First-principles data

Mo$_4$IrRhCu$_2$ [P4/mmm] | r²SCAN | bulk modulus 260 GPa
C$_{10}$H$_{18}$Br$_2$N$_4$S$_2$Sn [P-1], at 6 GPa | PET-OMAD-S+D3(BJ) (machine-learned potential) | lowest optical phonon at the zone centre (negative if imaginary) 77.30 cm⁻¹
GeS [Imma] | rev-vdW-DF2 | volume 26.6 Å³ per atom; vs measured: GeS (Pnma): volume 20.54 Å³/atom (diffraction)
MnFe [Cmmm], (010)-plane biaxial strain: +1.2% | HSE12s (remark: doubtful: the run may have ended in a false, metastable or unconverged electronic or spin state) | magnetic moment 2.69 μB per atom
InGa$_5$AsSb$_5$ [P3m1], ε_[0001] = +2.4%, uniaxial | PBEsol+D3(BJ) | theoretical band gap 0.00 eV
TiTaO$_4$ [I-4m2], under biaxial strain of +1.6% in the (001) plane, other dimensions fixed | LAK | magnetic moment 0.14 μB per atom
Ga$_3$Al$_5$N$_7$P [P3m1] | PET-OMAD-S (machine-learned potential) | elastic constant C44 82.03 GPa | Poisson's ratio (Hill average) 0.274 | Vickers hardness (empirical estimate) 13.41 GPa | longitudinal speed of sound in a polycrystal 8.229 km/s | transverse speed of sound in a polycrystal 4.594 km/s | elastic Debye temperature 671.3 K
Rh3Ni3Ag2Al8 [P4/mmm], on the lattice of Rh3Ni3Cu2Al8 | PET-OMat-S (machine-learned potential) | elastic constant C44 117.0 GPa | Poisson's ratio (Hill average) 0.344 | longitudinal speed of sound in a polycrystal 6.270 km/s | transverse speed of sound in a polycrystal 3.056 km/s | elastic Debye temperature 435.4 K
Ga$_4$BAs$_4$Sb [R3m] | PET-MAD-S 1.6 (machine-learned potential) | volume 22.0 Å³ per atom
Hf$_2$ZrNi$_4$Si$_4$ [Immm], uniaxial strain ∥ [001]: +2%, transverse dimensions constant | GGA-PBEsol | density of states within about 0.4 eV of the Fermi level 0.396 states/eV per atom | energy relative to the unstrained cell 6.235 meV/atom | uniaxial stress, positive in tension 6.850 GPa
Ga$_2$Te$_5$ [I4/m] | r²SCAN | electron effective mass 0.21 electron masses
Lu$_2$S$_3$ [R-3m], (0001)-plane biaxial strain: +1% | r2SCAN+rVV10 | theoretical smallest direct gap 2.999 eV